First-principles data

Task: estimate the DFT (r2SCAN) result for AuCu3Zn4 [P4/mmm].
Answer: a-axis lattice constant 3.873 angstrom and c-axis length 7.090 angstrom

Q: What does DFT (r2SCAN) give for CaCu4P2 [P42/mnm]?
A: The a-axis lattice constant is 7.256 angstrom, the c-axis length is 3.777 angstrom, the density is 5.949 g/cc, the average nearest-neighbor distance is 2.430 angstrom and the shortest interatomic distance is 2.356 angstrom.

Task: estimate the DFT (r2SCAN) result for Zr5IrGa2 [I4/mmm].
Answer: a-axis lattice constant 4.891 angstrom, c-axis length 12.82 angstrom, density 8.531 g/cc, average nearest-neighbor distance 2.897 angstrom and average nearest-neighbor distance around Zr (CN = 14) 3.114 angstrom

Q: What does DFT (r2SCAN) give for CdZn5O6 [Cm]?
A: The a-axis lattice constant is 17.10 angstrom, the cell parameter along the b axis is 3.262 angstrom, the c-axis length is 5.686 angstrom and the β angle of the conventional unit cell is 109.4 °.

Task: estimate the DFT (r2SCAN) result for CaCoNiSi2 [I-4m2].
Answer: a-axis lattice constant 3.889 angstrom and c-axis length 9.845 angstrom

Q: What does DFT (r2SCAN) give for HCoOCl [P63mc]?
A: The a-axis lattice constant is 3.360 angstrom and the c-axis length is 10.26 angstrom.

Task: estimate the DFT (r2SCAN) result for a scandium substitutional on calcium (12-fold site) in Ca3Pd9B2Ge [P-3] (1 out of 9).
Answer: a-axis lattice constant 5.795 angstrom, c-axis length 8.733 angstrom, mean dopant–neighbour distance over the 12 closest atoms 2.850 angstrom and per-atom volume change ΔV/V0 -0.472 %

Q: What does DFT (r2SCAN) give for Sn substituting for Sb in PdPtSb2 [P-3m1] (1 in 18)?
A: The a-axis lattice constant is 4.131 angstrom, the c-axis length is 5.615 angstrom, the mean dopant–neighbour distance over the 6 closest atoms is 2.765 angstrom and the per-atom volume change ΔV/V0 is -0.152 %.

Task: estimate the DFT (r2SCAN) result for a germanium substitutional on silicon (site 4 of 4) in Nb4IrPd3Si4 [Pm] (1 out of 8).
Answer: a-axis lattice constant 6.453 angstrom, cell parameter along the b axis 3.785 angstrom, c-axis length 7.412 angstrom, mean dopant–neighbour distance over the 9 closest atoms 2.620 angstrom and per-atom volume change ΔV/V0 0.652 %

Q: What does DFT (r2SCAN) give for an indium substitutional on aluminum in Ga3AlSb4 [C2221] (1 out of 4)?
A: The a-axis lattice constant is 12.34 angstrom, the cell parameter along the b axis is 12.33 angstrom, the c-axis length is 6.167 angstrom, the mean dopant–neighbour distance over the 4 closest atoms is 2.796 angstrom and the per-atom volume change ΔV/V0 is 1.135 %.

Task: estimate the DFT (r2SCAN) result for Sc2Ni3Sn2 [Cm].
Answer: a-axis lattice constant 7.566 angstrom, cell parameter along the b axis 4.363 angstrom, c-axis length 7.546 angstrom, density 7.123 g/cc, average nearest-neighbor distance 2.648 angstrom and average nearest-neighbor distance around Sn (CN = 7) 2.726 angstrom

Q: What does DFT (r2SCAN) give for Sr substituting for K (8-fold site) in K3ZnF6 [I4/m] (1 in 9)?
A: The a-axis lattice constant is 6.020 angstrom, the c-axis length is 8.894 angstrom, the mean dopant–neighbour distance over the 8 closest atoms is 2.722 angstrom and the per-atom volume change ΔV/V0 is -0.403 %.

Q: What does DFT (r2SCAN) give for Au substituting for Ag in Sc4Ag2CuAl [R-3m] (1 in 8)?
A: The a-axis lattice constant is 4.767 angstrom, the c-axis length is 23.30 angstrom, the mean dopant–neighbour distance over the 14 closest atoms is 3.106 angstrom and the per-atom volume change ΔV/V0 is -0.182 %.

Q: What does DFT (r2SCAN) give for Zr2TiPd2Ni2As4 [P1]?
A: The a-axis lattice constant is 3.835 angstrom, the cell parameter along the b axis is 6.457 angstrom and the c-axis length is 7.373 angstrom.

Q: What does DFT (r2SCAN) give for Hf4Sb2AsP [P-3m1]?
A: The a-axis lattice constant is 3.852 angstrom, the c-axis length is 13.13 angstrom, the density is 10.47 g/cc, the average nearest-neighbor distance is 2.692 angstrom and the shortest interatomic distance is 2.584 angstrom.

Task: estimate the DFT (r2SCAN) result for a bromine substitutional on sulfur (site 1 of 2) in Sn4AsSeS2 [P2/m] (1 out of 8) (remark: doubtful: the cells may differ in a second way, such as a distortion that only some of them made, so their differences needn't come from the stated change).
Answer: a-axis lattice constant 7.226 angstrom, cell parameter along the b axis 4.181 angstrom, c-axis length 7.235 angstrom and per-atom volume change ΔV/V0 3.560 %

Q: What does DFT (r2SCAN) give for Sb5Se8 [F-43m]?
A: The a-axis lattice constant is 11.83 angstrom, the density is 4.977 g/cc, the average nearest-neighbor distance is 2.698 angstrom and the shortest interatomic distance is 2.603 angstrom.

Task: estimate the DFT (r2SCAN) result for Fe substituting for Al in Ta2AlC MAX phase [P63/mmc] (1 in 8).
Answer: a-axis lattice constant 3.075 angstrom, c-axis length 13.94 angstrom, mean dopant–neighbour distance over the 12 closest atoms 2.960 angstrom and per-atom volume change ΔV/V0 -0.072 %

Task: estimate the hybrid DFT (HSE06) result for a chlorine substitutional on silicon (site 1 of 3) in orthorhombic BaSi2 (6.25% Cl doping).
Answer: a-axis lattice constant 8.837 angstrom, cell parameter along the b axis 6.734 angstrom, c-axis length 11.85 angstrom, mean dopant–neighbour distance over the 3 closest atoms 3.146 angstrom and per-atom volume change ΔV/V0 0.742 %

Task: estimate the DFT (r2SCAN) result for a sodium substitutional on calcium in SrCaCuGe2Si [Fmmm] (1 out of 4).
Answer: a-axis lattice constant 8.273 angstrom, cell parameter along the b axis 9.053 angstrom, c-axis length 14.29 angstrom, mean dopant–neighbour distance over the 12 closest atoms 3.280 angstrom and per-atom volume change ΔV/V0 0.246 %

Task: estimate the DFT (r2SCAN) result for CaAl2O4 [P21/m].
Answer: a-axis lattice constant 5.562 angstrom, cell parameter along the b axis 3.758 angstrom and c-axis length 7.065 angstrom
Measurements on CaAl2O4 (P21/m) find a = 5.556, b = 3.763, c = 7.056 Å (on the paper's own axes).

Q: What does DFT (r2SCAN) give for an oxygen substitutional on arsenic (next to 1 Ga and 3 In) in In2GaAlAs4 [Pm] (1 out of 16)?
A: The a-axis lattice constant is 6.807 angstrom, the cell parameter along the b axis is 4.101 angstrom, the c-axis length is 7.093 angstrom, the mean dopant–neighbour distance over the 4 closest atoms is 2.227 angstrom and the per-atom volume change ΔV/V0 is -3.231 %.

Q: What does DFT (r2SCAN) give for Ta3Ni [Pm-3n]?
A: The a-axis lattice constant is 5.064 angstrom.

Task: estimate the DFT (r2SCAN) result for HfTi2B4 [Immm].
Answer: a-axis lattice constant 3.089 angstrom, cell parameter along the b axis 3.360 angstrom and c-axis length 13.92 angstrom

Q: What does DFT (PBEsol) give for MnFeNi6 [P4/mmm]?
A: The a-axis lattice constant is 3.500 angstrom and the c-axis length is 7.007 angstrom.

Task: estimate the DFT (r2SCAN) result for V2WB6 [P6/mmm].
Answer: a-axis lattice constant 5.228 angstrom, c-axis length 3.091 angstrom, density 7.955 g/cc, average nearest-neighbor distance 1.913 angstrom and shortest interatomic distance 1.705 angstrom

Q: What does DFT (r2SCAN) give for an arsenic substitutional on germanium (site 9 of 11) in SnGe11 [P1] (1 out of 33)?
A: The a-axis lattice constant is 4.079 angstrom, the cell parameter along the b axis is 8.163 angstrom, the c-axis length is 9.117 angstrom, the mean dopant–neighbour distance over the 4 closest atoms is 2.547 angstrom and the per-atom volume change ΔV/V0 is 0.843 %.

Q: What does DFT (r2SCAN) give for Rh2ZnGe [P4/mmm]?
A: The a-axis lattice constant is 3.004 angstrom, the c-axis length is 6.015 angstrom, the density is 10.52 g/cc, the average nearest-neighbor distance is 2.585 angstrom and the shortest interatomic distance is 2.568 angstrom.

Q: What does DFT (r2SCAN) give for a chlorine substitutional on phosphorus in 3C-GaP (1 out of 16)?
A: The a-axis lattice constant is 5.478 angstrom, the mean dopant–neighbour distance over the 4 closest atoms is 2.651 angstrom and the per-atom volume change ΔV/V0 is 1.450 %.

Q: What does hybrid DFT (HSE06) give for InGaAs2 [P-4m2]?
A: The a-axis lattice constant is 4.161 angstrom, the c-axis length is 11.84 angstrom, the density is 5.416 g/cc, the average nearest-neighbor distance is 2.537 angstrom and the shortest interatomic distance is 2.489 angstrom.

Task: estimate the DFT (PBEsol) result for a (110) thin film of Rh5CoAl4 (roughly 8 angstroms thick).
Answer: a-axis lattice constant 4.172 angstrom, cell parameter along the b axis 14.92 angstrom, average nearest-neighbor distance 2.512 angstrom and thickness d from the bottommost to the topmost atom 6.475 angstrom

Q: What does DFT (r2SCAN) give for a zinc substitutional on gold in Pd2AuGa2 [P4/mbm] (1 out of 6)?
A: The a-axis lattice constant is 7.149 angstrom, the c-axis length is 2.999 angstrom, the mean dopant–neighbour distance over the 14 closest atoms is 2.943 angstrom and the per-atom volume change ΔV/V0 is -0.294 %.